Computed values

Formula & Space group & System & measured & Functional & Remark & Result \\
\hline
silver & - & - & volume 16.87 Å³/atom (diffraction) & r²SCAN0 & - & volume 17.4 Å³ per atom \\
rock-salt BaS & Fm-3m & on the r2SCAN+rVV10 structure & electronic permittivity 4.64 (rock-salt) & r²SCAN+rVV10 with independent particles and r²SCAN+rVV10's gap & - & high-frequency dielectric constant 4.74 \\
Y-124 (Y-124) & - & - & bulk modulus 118 GPa (powder, neutron diffraction) & rev-vdW-DF2 & - & bulk elastic modulus 116 GPa \\
rock-salt potassium iodide & - & - & zone-centre LO phonon 135 cm⁻¹ (NaCl structure, 298 K, IR reflectivity analysis) & HSEsol & - & NAC-corrected ω_max at Γ 136 cm⁻¹; ν_LO(Γ) 136 cm⁻¹ \\
Ba₃GeS₅ & Pnma, orthorhombic & r2SCAN+rVV10 optimized structure & band gap 3.0 eV (orthorhombic, single crystal) & B3LYP & - & calculated E_g (direct) 3.58 eV \\
filled skutterudite Fe₄PrP₁₂ & - & - & a = 7.815 Å (X-ray diffraction) & DFT (PBEsol) & - & lattice parameter a 7.737 Å \\
Th₃Si₂ & P4/mbm, tetragonal & - & volume 25.50 Å³/atom (diffraction) & r²SCAN0 & - & volume 25.8 Å³ per atom \\
molybdenum diiodide & Cmce, orthorhombic & - & volume 34.64 Å³/atom (diffraction) & r²SCAN+D4 & - & volume 35.8 Å³ per atom \\
B2 RhSc & Pm3̄m, cubic & - & a = 3.204 Å (diffraction) & r²SCAN+D4 & - & lattice parameter a 3.199 Å \\
sodium tungstate & Fd3̄m, cubic & - & - & PBE0 & - & calculated electronic band gap 7.45 eV \\
malayaite (SnCaSiO₅) & - & - & volume 12.13 Å³/atom (300 K, diffraction) & r²SCAN+D3 & - & volume 12.1 Å³ per atom \\
CdI2-type cobalt(II) bromide & - & - & CoBr2 (P-3m1): band gap 3.0 eV (film, 1 layer, scanning tunnelling spectroscopy) & r²SCANh & - & calculated electronic band gap 3.01 eV \\
Au₂Zr & I4/mmm, tetragonal & - & - & DFT (PBEsol) & - & net spin moment 0.00 μB per atom \\
AgYbGe & P6̄2m, hexagonal & - & C33 39.7 GPa (ZrNiAl type, single crystal, 4.2 K, ultrasonic phase comparison), C44 34.4 GPa (single crystal, 4.2 K, zero magnetic field, ultrasonic phase comparison), C66 25 GPa (single crystal, 4.2 K, zero magnetic field, ultrasonic phase comparison) & rev-vdW-DF2 & - & elastic stiffness coefficient c33 100 GPa; elastic stiffness coefficient c44 51.0 GPa; elastic stiffness coefficient c66 30.4 GPa \\
CdDyCsSe₃ & Cmcm, orthorhombic & - & volume 31.00 Å³/atom (153 K, diffraction) & r²SCAN+D4 & - & volume 31.4 Å³ per atom \\
α-ferric oxide & R3̄c, rhombohedral & - & shear modulus 92.8 GPa (hematite, 298 K), Young's modulus 200 GPa (hematite, approximate), Poisson's ratio 0.311 (298 K), C11 355.9 GPa (single crystal, 298 K, ultrasonic) & r²SCANh & - & aggregate shear modulus 94.5 GPa; E_iso 248 GPa; aggregate Poisson's ratio 0.315; elastic stiffness coefficient c11 374 GPa; elastic stiffness coefficient c12 178 GPa; elastic stiffness coefficient c13 146 GPa \\
cubic cobalt(II) oxide & Fm3̄m, cubic & - & zone-centre LO phonon 542 cm⁻¹ (NaCl structure) & AM05 & the mean of the levels into which its lower symmetry splits it; the same as its TO mode, since it is a metal in this method & ν_LO(Γ) 355 cm⁻¹ \\
orthorhombic SiS2 & Ibam & - & volume 24.96 Å³/atom (diffraction) & PBE0 & - & volume 31.9 Å³ per atom \\
skutterudite Ru₄LaP₁₂ & - & - & - & DFT (LDA) & - & net spin moment 0.00 μB per atom \\
Cu2O(SO4) & C2/m & - & CuS0.5O2.5 (alloy, C2/m): saturation moment per atom 0.0575 μB (along b, 1.5 K, neutron diffraction) & HSE06+D3 & in its own antiferromagnetic order & net spin moment 0.00 μB per atom \\
triclinic copper tungstate & P1̄, triclinic & - & - & revPBE+D3 & in its own antiferromagnetic order & net spin moment 0.00 μB per atom \\
Mo₄Y₂O₁₅ & P2₁/c, monoclinic & r²SCAN-relaxed geometry & - & PBE0 & - & calculated E_g (direct) 5.63 eV \\
LiSrBO3 & P21/c & on the r2SCAN structure & - & r²SCAN0 & - & calculated E_g (direct) 7.59 eV \\
bismuth oxyiodate & Pca2₁, orthorhombic & - & - & r²SCANh & - & formation enthalpy -0.74 eV atom⁻¹ \\
tetragonal BiOBr & P4/nmm & - & volume 20.64 Å³/atom (diffraction) & BLYP & it relaxed far from the starting structure & volume 36.0 Å³ per atom \\
dhcp La & P63/mmc & - & - & BEEF-vdW & - & net spin moment 0.00 μB per atom \\
Mo₁₀Ag₆O₃₃ & P1̄, triclinic & - & - & PBE0 & it relaxed far from the starting structure; of the electrons alone, at long wavelengths & index of refraction (n) 1.98; birefringence 0.191 \\
ceria (CeO₂) & Fm3̄m, cubic & - & zone-centre TO phonon 274 cm⁻¹ (F1u mode) & DFT (PBEsol) & - & long-wavelength transverse optical (TO) phonon frequency 276 cm⁻¹ \\
spinel tin nitride & Fd3̄m, cubic & - & shear modulus 64 GPa (γ, spinel, nanoindentation) & r²SCAN+rVV10 & - & aggregate shear modulus 108 GPa; E_iso 272 GPa; aggregate Poisson's ratio 0.264; elastic stiffness coefficient c11 287 GPa; elastic stiffness coefficient c12 145 GPa; elastic stiffness coefficient c13 145 GPa \\
CoTiO3 & R-3 & - & - & PBE+U & the highest polar mode's & long-wavelength transverse optical (TO) phonon frequency 653 cm⁻¹ \\
sylvanite AuAgTe₄ & - & - & b = 4.478 Å (X-ray structure refinement, on the paper's own axes) & optB86b-vdW & - & lattice parameter a 8.934 Å; b 4.440 Å; cell length c 10.220 Å; unit-cell angle β 124.32 ° \\
C14 Os₂Sc & - & - & - & hybrid DFT (HSE06) & - & spin contribution to the Os magnetic moment 0.21 μ_B \\